Simulation summary

crystal; space group; case; theory; remark; result; measured
Mg4AgAu5InHg; P2/m; -; r2SCAN+SOC; -; near-Fermi-level density of states (DOS, window half-width ≈ 0.4 eV) 0.246 states/eV per atom; -
Ta-Au-Al compound Ta2AuAl; P4/mmm, tetragonal; -; GGA-PBEsol; -; near-Fermi-level density of states (DOS, window half-width ≈ 0.4 eV) 0.541 states/eV per atom; -
Sr-Ca-Ag compound SrCa3Ag4; Pmm2, orthorhombic; neutral antisite Sr on the Ca sublattice (Sr_Ca) (site 3 of 3), cell size N_atoms = 32; HSE06; -; near-Fermi-level density of states (DOS, window half-width ≈ 0.4 eV) 0.466 states/eV per atom; -
tantalum monoboride; P2_1/m, monoclinic; -; MS-PBEl; -; near-Fermi-level density of states (DOS, window half-width ≈ 0.4 eV) 0.212 states/eV per atom; -
Sc-Ni-Sn compound Sc3Ni8Sn; Cm, monoclinic; neutral Ni vacancy (V_Ni) (site 1 of 4), cell size N_atoms = 36; HSE06; -; near-Fermi-level density of states (DOS, window half-width ≈ 0.4 eV) 0.552 states/eV per atom; -
N11 O1 Ta6 Y3; Cm, monoclinic; middle pair; r²SCAN; -; near-Fermi-level density of states (DOS, window half-width ≈ 0.4 eV) 0.186 states/eV per atom; -
Ca3 N1 Te1; Pm-3m, cubic; neutral Te vacancy (V_Te), cell size N_atoms = 40; AM05; -; near-Fermi-level density of states (DOS, window half-width ≈ 0.4 eV) 0.467 states/eV per atom; -
Ca2 Ge3 Pd4 Si1; P-4m2, tetragonal; -; HISS; -; near-Fermi-level density of states (DOS, window half-width ≈ 0.4 eV) 0.337 states/eV per atom; -
S2 Se2 Ta1 W1; R3m, rhombohedral; Br at the Se position (Br_Se) (next to 3 W), site fraction 1/8; rVV10; doubtful: the average over energy may be far from the value at the Fermi level itself, and can even change the other way; near-Fermi-level density of states (DOS, window half-width ≈ 0.4 eV) 0.435 states/eV per atom; -
Hf-Zr-Ru compound HfZr5Ru4; P4/mmm, tetragonal; -; HSE06; -; near-Fermi-level density of states (DOS, window half-width ≈ 0.4 eV) 0.409 states/eV per atom; -
iron monoboride; Cmcm, orthorhombic; -; OFR2; -; "near-Fermi-level density of states (DOS, window half-width ≈ 0.4 eV) 0.701 states/eV per atom; spin polarization P close to the Fermi level -46.18 %; maximum local spin moment 1.346 Bohr magnetons"; FeB (Pnma): ordered moment = 1.1 μB (for Fe, 4 K, magnetisation)
Co-Cu compound Co4Cu5; I4/mmm, tetragonal; -; r²SCAN; -; "near-Fermi-level density of states (DOS, window half-width ≈ 0.4 eV) 0.711 states/eV per atom; spin polarization P close to the Fermi level -62.35 %; maximum local spin moment 1.911 Bohr magnetons"; -